Simulation summary

Task: estimate the HSE result for B16La3W4Y in Pm.
Answer: calculated smallest direct band-gap energy Eg,dir 0.47 eV

Task: estimate the HSE result for AgPt2Sn3Th2Tm in Imm2 (remark: 4f levels left out).
Answer: calculated smallest direct band-gap energy Eg,dir 0.94 eV and calculated fundamental gap including spin–orbit effects 0.36 eV

Task: estimate the HSE result for B4GeO14SiSr4 in P-4.
Answer: calculated smallest direct band-gap energy Eg,dir 6.50 eV

Q: What does HSE give for AsGe3Te3 in R3m?
A: The calculated smallest direct band-gap energy Eg,dir is 0.50 eV.

Task: estimate the r²SCAN result for HfO4Ti in P2/c (spin-restricted).
Answer: calculated smallest direct band-gap energy Eg,dir 3.72 eV

Task: estimate the HSE result for O9Pb2Re2 in P-1.
Answer: calculated smallest direct band-gap energy Eg,dir 3.72 eV and calculated fundamental gap including spin–orbit effects 3.66 eV

Q: What does HSE give for As2Ge2MoW in Cm?
A: The calculated smallest direct band-gap energy Eg,dir is 0.29 eV and the decomposition energy (negative if stable) is 8 meV atom⁻¹.

Task: estimate the HSE06+D3 result for BH2NO in P21/m.
Answer: calculated smallest direct band-gap energy Eg,dir 6.90 eV, density 1.61 g cm⁻³ and decomposition energy (negative if stable) 76 meV atom⁻¹

Task: estimate the HSE result for FeNaS2 in Pna21.
Answer: calculated smallest direct band-gap energy Eg,dir 2.55 eV

Task: estimate the HSE result for AsNa2Rb in Fm-3m.
Answer: calculated smallest direct band-gap energy Eg,dir 1.24 eV

Task: estimate the HSE result for PH7ClF3 in P1.
Answer: calculated smallest direct band-gap energy Eg,dir 6.71 eV

Q: What does r²SCAN+rVV10 give for HfPbS3 in R3c?
A: The calculated smallest direct band-gap energy Eg,dir is 1.66 eV.

Q: What does HSE give for corundum-type In2O3 in R-3c?
A: The calculated smallest direct band-gap energy Eg,dir is 2.74 eV and the calculated fundamental gap including spin–orbit effects is 2.74 eV.
Experiment gives In2O3 (R-3c) an optical gap of 3.08 eV (rhombohedral (corundum-type), from the matched diffraction card and hexagonal indexing, powder, UV-visible absorption). Experiment gives In2O3 (cubic, Ia-3) a band gap of 2.8 eV (direct).

Task: estimate the HSE result for In2MgO4 in R3m.
Answer: calculated smallest direct band-gap energy Eg,dir 2.99 eV

Q: What does r²SCAN+rVV10 give for BaHfSe3 in Pnma (no spin)?
A: The calculated smallest direct band-gap energy Eg,dir is 0.69 eV.

Q: What does HSE give for CdSe2Zn in P-4m2?
A: The calculated smallest direct band-gap energy Eg,dir is 1.84 eV.
As measured, CdSe2Zn (alloy, F-43m) has a band gap of 2.1 eV (experimental value quoted from Adachi's 2009 compilation).

Task: estimate the HSE result for Cd2Sb2Sr in P-3m1.
Answer: calculated smallest direct band-gap energy Eg,dir 0.67 eV

Task: estimate the HSE result for AuGeInTe4 in I-4.
Answer: calculated smallest direct band-gap energy Eg,dir 1.00 eV

Task: estimate the HSE06+D3 result for PbSbS2F in C2/m.
Answer: calculated smallest direct band-gap energy Eg,dir 1.83 eV and density 6.22 g cm⁻³

Task: estimate the HSE result for Cl6InKTh in P-6.
Answer: calculated smallest direct band-gap energy Eg,dir 3.87 eV

Task: estimate the HSE result for Bi3O6Y in Ia-3.
Answer: calculated smallest direct band-gap energy Eg,dir 3.67 eV, density 8.22 g cm⁻³ and decomposition energy (negative if stable) 113 meV atom⁻¹

Task: estimate the r²SCAN result for wurtzite BeTe in P63mc.
Answer: calculated smallest direct band-gap energy Eg,dir 3.20 eV
Experiment gives BeTe (F-43m) a smallest direct gap of 4.2 eV.

Q: What does HSE give for GaN in P4/nmm?
A: The calculated smallest direct band-gap energy Eg,dir is 2.35 eV.
Experiment gives GaN (hexagonal, P63mc) a band gap of 3.44 eV (298 K).

Q: What does HSE give for Be4MgSe5 in I-4?
A: The calculated smallest direct band-gap energy Eg,dir is 4.08 eV.

Task: estimate the r²SCAN+U result for CrF2 in Pnma.
Answer: calculated smallest direct band-gap energy Eg,dir 2.43 eV

Task: estimate the HSE result for Fe2O3Pr2S2 in I4/mmm (remark: 4f levels left out).
Answer: calculated smallest direct band-gap energy Eg,dir 3.04 eV

Q: What does PBE0 give for AlC3NSi3 in P3m1?
A: The calculated smallest direct band-gap energy Eg,dir is 5.60 eV, the density is 3.25 g cm⁻³ and the decomposition energy (negative if stable) is 27 meV atom⁻¹.

Task: estimate the r²SCAN result for Be2GeS4 in I-42m.
Answer: calculated smallest direct band-gap energy Eg,dir 3.14 eV

Q: What does PBE0 give for AcGaO6SrTi in P4/nmm?
A: The calculated smallest direct band-gap energy Eg,dir is 5.68 eV, the calculated fundamental gap including spin–orbit effects is 5.67 eV, the density is 7.29 g cm⁻³ and the decomposition energy (negative if stable) is 3 meV atom⁻¹.

Q: What does HSE give for Cs2IrNaPt3Te6 in R-3m?
A: The calculated smallest direct band-gap energy Eg,dir is 1.63 eV.

Q: What does HSE06+D3 give for Ge2SbSe2 in R3m?
A: The calculated smallest direct band-gap energy Eg,dir is 0.81 eV, the density is 5.70 g cm⁻³ and the decomposition energy (negative if stable) is 54 meV atom⁻¹.

Q: What does HSE06+D3 give for rhombohedral MoS2?
A: The calculated smallest direct band-gap energy Eg,dir is 2.35 eV, the calculated fundamental gap including spin–orbit effects is 1.21 eV, the density is 5.34 g cm⁻³ and the decomposition energy (negative if stable) is -259 meV atom⁻¹.
Experimentally, it has a density of 5.0098 g/cm³ (3R, single crystal).